Calculated properties

Formula & Symmetry & System & experiment & Method & Remark & Result \\
\hline
LuCoIrGe2 & I-4m2 & -1.5% biaxial strain in the (001) plane & - & hybrid DFT (HSE06) & without LO-TO splitting & highest phonon wavenumber at q = 0 (without LO–TO splitting) 307 cm⁻¹ \\
NbW$_{3}$Ni$_{2}$Al$_{6}$ & #160 & - & - & DFT (r2SCAN) & - & volume 13.9 Å3/atom \\
rocksalt lead monoselenide & - & -2.4% (110) biaxial strain & unstrained PbSe (Fm-3m): volume 28.45 Å³/atom (120 K, diffraction) & vdW-DF2 & - & volume 31.9 Å3/atom \\
SrAl$_{2}$TiO$_{6}$ & #148 & - & - & DFT (PBEsol) & - & lowest zone-centre optic mode frequency (negative when imaginary) 99.30 cm⁻¹; ε$_{∞}$ (isotropic average) 3.648; average lattice thermal conductivity at 300 K 7.255 W/(m K); κ$_{L}$ perpendicular to c at 300 K 8.565 W/(m K); average κ$_{L}$ at 300 K (isotopically pure) 7.281 W/(m K); zero-frequency electronic refractive index (directional average) 1.910 \\